Simulation summary

formula, symmetry, case, theory, remark, net magnetization [μB per atom], experiment
TiAl₃Ir₄Co₁₆, P4̄3m, -, r2SCAN, doubtful, 1.2, -
Eu₂O₂S, P3̄m1, "(112̄0) surface plane, slab thickness = 7.7 Å", PBEsol, -, 2.4, -
EuCu₂Si₂, I4/mmm, "(100) surface plane, slab thickness = 4.0 Å", PBEsol, -, 1.4, -
TiVO₄, I4₁md, -, r2SCAN, -, 0.2, -
CeRuAsO, P4/nmm, -, PBEsol+SOC, -, 0.1, -
MnFeAl₂, I4̄m2, -, TASK, -, 1.4, "MnFeAl2 (alloy, Pm-3m): saturation moment per atom 0.44 μB (2 K, SQUID)"
Mn2TiSe4, Cm, "(010) surface, 5.2 Å film", r2SCAN, -, 1.4, -
TiPt₂, -, "(010)-oriented film, t ≈ 8 Å, outermost Pt atoms replaced with Ag", WC, -, 0.2, -
FeAu₄, -, "(101)-oriented film, parent-cubic {551} orientation, thickness of about 8 Å, with replacement of the outermost gold by copper", PBEsol, -, 0.6, -
Fe₂PdB₂, P4/mbm, -, revTPSS, -, 0.9, -
Fe₂CoNi₄, I4/mmm, "(110) surface plane, slab thickness = 5.2 Å", PBEsol, -, 1.4, -
GdCuIn, P6̄2m, "(101̄0) surface plane, slab thickness = 6.4 Å", PBEsol, -, 2.4, -